crystal & space group & system & theory & remark & result & experimental value \\
\hline
In₃SnO₆ & R3̄ & - & r2SCAN meta-GGA & - & DOS(EF) 0.087 per eV per atom & - \\
LaCo₄Sn₃Sb₉ & R3 & - & strained cells' levels (r2SCAN, without spin-orbit coupling) & - & deformation potential Ξ of the conduction band 1.6 eV & - \\
MgZn₂O₃ & Imm2 & - & DD-r2SCANH with spin-orbit coupling & - & calculated bandgap energy 4.41 eV & MgZn2O3 (alloy, P63mc): band gap = 3.99 eV (film, optical transmission) \\
GaAl₂C & P3m1 & - & r2SCAN meta-GGA & - & mass density 4.05 g/cc; E_coh 4.47 eV atom⁻¹; DOS(EF) 0.138 per eV per atom & - \\
Ca₂CrVO₆ & P2₁/c & - & r2SCANh & - & magnetization M 0.00 Bohr magnetons per atom & - \\
HgAs₂ & P4₃2₁2 & - & r2SCAN meta-GGA & - & r2SCAN phonon thermal conductivity in the a direction at 300 K from Boltzmann transport theory 1.24 W/m-K; lattice thermal conductivity along the b axis at 300 K (BTE, r2SCAN) 1.24 W/m-K; c-axis lattice thermal conductivity at 300 K from the Boltzmann transport equation with r2SCAN 1.39 W/m-K; r2SCAN BTE mean free path Λ50 at 50% thermal conductivity accumulation at 300 K 33.6 nm; average LTC at 300 K excluding isotope scattering, from r2SCAN Boltzmann transport calculations 1.29 W/m-K; r2SCAN BTE 4ph share of heat-carrying phonon scattering at T = 300 K 14.7 % & - \\
Cs₂TlCdGaSe₄ & P2₁2₁2₁ & temperature: 300 & Boltzmann equation in r2SCAN & - & directionally averaged lattice thermal conductivity κL at 300 K from the r2SCAN phonon BTE 0.23 W/m-K; lowest directional κL at 300 K (r2SCAN, phonon BTE) 0.18 W/m-K; max/min LTC anisotropy at 300 K (DFT-r2SCAN + BTE) 1.94; mode-averaged phonon linewidth normalized by frequency at 300 K with the r2SCAN meta-GGA 6.1 %; relative coherence contribution to the lattice thermal conductivity at 300 K (r2SCAN) 48 % & - \\
CsRbMgCd₂Te₄(100) surface & P2₁2₁2₁ & - & r2SCAN+rVV10 & - & ionisation energy 4.57 eV & - \\
ZrNb₇ & Im3̄m & - & anisotropic Eliashberg theory in r2SCAN & - & anisotropic Migdal–Eliashberg critical temperature Tc calculated with r²SCAN 19.2 K & - \\
Cu₂Ge₃O₈ & C2/m & - & r2SCAN+U & - & E_f -1.52 eV atom⁻¹ & - \\
Zr5TiN6 & C2/m & - & r2SCAN meta-GGA & - & mass density 6.97 g/cc; E_compound − E_competing phases 44 meV per atom; E_coh 7.05 eV atom⁻¹; DOS(EF) 0.36 per eV per atom & - \\
Ce₂CdN₂Se₂ & P4₂/nmc & - & HSE06 hybrid DFT & - & calculated direct band gap 1.95 eV; mass density 6.66 g/cc; E_compound − E_competing phases 77 meV per atom & - \\
Ba2LaGaO5 & P21/c & (001) surface & r2SCAN meta-GGA & perhaps lowered by a distortion & surface formation energy 0.77 J m-2 & - \\
Y₃Se₄ & Cmmm & - & r2SCAN+rVV10 & - & mass density 5.19 g/cc; E_compound − E_competing phases -4 meV per atom; E_coh 5.59 eV atom⁻¹; DOS(EF) 0.24 per eV per atom & - \\
Bi2Ti2O7 & Fd-3m & - & r2SCAN meta-GGA & - & magnetization M 0.00 Bohr magnetons per atom & - \\
GeTe & P2₁3 & - & HSE06 hybrid DFT & - & calculated bandgap energy 0.84 eV & GeTe (amorphous): optical gap = 0.5 eV (300 K, photon energy where absorption coefficient is 100 cm-1, optical absorption) \\
Cu₃VSeS₃ & R3m & - & r2SCAN+rVV10 & - & mass density 4.43 g/cc; E_compound − E_competing phases -1 meV per atom; E_coh 4.32 eV atom⁻¹ & - \\
NaPd₃Hg₅(0001) surface & P6/mmm & - & r2SCAN meta-GGA & - & work function 3.79 eV & - \\
HfTiN2 & R-3m & - & Ziman's formula (on r2SCAN's electron-phonon coupling, with PBEsol's spin-orbit correction) & - & temperature coefficient of the phonon-limited resistivity at 300 K (r2SCAN, with any spin-orbit correction) 0.411 % per K & - \\
CsBaVO4 & P212121 & - & r2SCAN meta-GGA & - & incompressibility 49 GPa & - \\
Cs₃Ga₂(AsO₄)₃ & Cmc2₁ & - & r2SCAN meta-GGA & - & volume per atom 19.0 Å^3/atom & - \\
LiGaAs₄ & F222 & - & r2SCAN+rVV10 & - & magnetization M 0.00 Bohr magnetons per atom & - \\
Rb₂Sn₂O₃ & I2₁3 & - & r2SCAN meta-GGA & - & volume per atom 23.2 Å^3/atom & Rb2Sn2O3 (R-3m): volume = 23.07 Å³/atom (diffraction) \\
Cu₂B₂Se₃S(111̄) surface & C2 & - & r2SCAN meta-GGA & - & surface formation energy 0.28 J m-2 & - \\